First-principles data

Calculations on Pr2O3 (praseodymium(III) oxide) (No. 164) with HSE06 yield a largest local spin magnetic moment μ_spin of 1.892 μ_B.
With PBE0, we obtain for HgCdSTe (No. 156) a calculated minimum vertical band gap of 0.638 eV.
Calculations on LaYO3 (lanthanum yttrium oxide) (No. 156) (P = 10 GPa) with PBEsol (remark: doubtful) yield a harmonic mean of the directional hole effective masses of 2.259 mₑ.
With PBE+D3(BJ), we obtain for AlB5N6 (P3m1) a cell length a of 2.553 Å, a c of 22.00 Å, a density ρ of 2.208 g/cm³ and a mean distance to the closest neighbouring atom of 1.522 Å.
With MACE-MPA-0 (machine-learned potential), we obtain for Co3Cu4Pt (P3m1) (+2.4% biaxial strain in the (0001) plane, other dimensions held) an E_strain of 16.37 meV/atom and a mean in-plane stress σ_∥ (positive = tensile) of 8.320 GPa.
Calculations on RbGeI3 (rubidium germanium iodide) (No. 221) with TPSS yield an average volume per atom of 41.4 Å³/atom. In the lab, it shows a volume of 43.07 Å³/atom (diffraction).
Calculations on FeCo9 (No. 187) (+4.5% [1-100] uniaxial strain) with SevenNet-0 (machine-learned potential) yield an E_strain of 9.808 meV/atom and a longitudinal stress in uniaxial tension (+) or compression (−) of 6.488 GPa.
Calculations on ZrPtSSe3 (No. 156) with rev-vdW-DF2 yield an average volume per atom of 23.1 Å³/atom.